{"formula": "tetragonal EuSrTi2O6", "sg": "P4/mmm", "xc": "PBEsol", "cell volume per atom [Å³ per atom]": 11.7}
{"formula": "tetragonal HfZrGe2O8", "sg": "I-4", "case": "+1% axial strain in the [110] direction", "xc": "PBE", "c-axis lattice parameter [Å]": 10.62, "density [g/cc]": 7.032, "average distance from each atom to its closest neighbor [Å]": 1.854, "distance from zirconium to the closest atom in its first coordination shell [Å]": 2.146, "largest Zr–ligand distance in the first coordination shell [Å]": 2.291, "average strain perpendicular to the loading direction [%]": -0.334}
{"formula": "BaCaTi2O6", "sg": "Imm2", "case": "-3% uniaxial strain along [100], other dimensions held", "xc": "PBE", "energy relative to the unstrained structure [meV atom⁻¹]": 9.576, "applied uniaxial stress (σ > 0 for tension) [GPa]": -8.075}
{"formula": "galaxite (MnAl2O4)", "case": "biaxial ε_∥ = -2.4%, (001) plane", "xc": "SevenNet-0 (machine-learned potential)", "energy relative to the unstrained structure [meV atom⁻¹]": 7.446, "average in-plane normal stress (+ tensile, − compressive) [GPa]": -4.956}
{"formula": "hexagonal MnTe", "sg": "P63/mmc", "case": "biaxial ε_∥ = -1%, (0001) plane", "xc": "CHGNet 0.3.0 (machine-learned potential)", "cell volume per atom [Å³ per atom]": 22.6, "experimental value": "unstrained MnTe (Fm-3m): volume 26.73 Å³/atom (diffraction)"}
{"formula": "cubic perovskite SrCoO3", "sg": "Pm-3m", "case": "biaxial ε_∥ = +1%, (001) plane", "xc": "PBEsol", "magnetic moment [μ_B/atom]": 0.48, "experimental value": "unstrained SrCoO3 (cubic perovskite, Pm-3m): saturation moment per atom 0.5 μB"}
{"formula": "Sr2CaTi3O9", "sg": "P4/mmm", "case": "at 3 GPa", "xc": "rigid-ion Morse (force field)", "cell volume per atom [Å³ per atom]": 11.6}
{"formula": "orthorhombic TiSi2O6", "sg": "C222", "case": "C222 configuration, 33% heteroatomic pairs", "xc": "rigid-ion Morse (force field)", "energy measured from that of the C222 ordering with an unlike-pair fraction of 67% [meV atom⁻¹]": 10.56}